Calculated properties

[r²SCAN+rVV10] SnS₂ (Fd3̄m, #227): formation energy = -0.52 eV per atom; vs measured: SnS2 (P-3m1): formation enthalpy -153.6 kJ/mol (298 K)
[r²SCAN+rVV10] NiInAsO₆ (P3̄1c, #163): formation energy = -1.45 eV per atom
[DFT-r2SCAN] Ca₂Pd₂Cd (Immm, #71): formation energy = -0.68 eV per atom
[DFT-r2SCAN] PdIn (Pm3̄m, #221): formation energy = -0.56 eV per atom; vs measured: formation enthalpy -122.8 kJ/mol (powder, 320 K, liquid-tin solution calorimetry)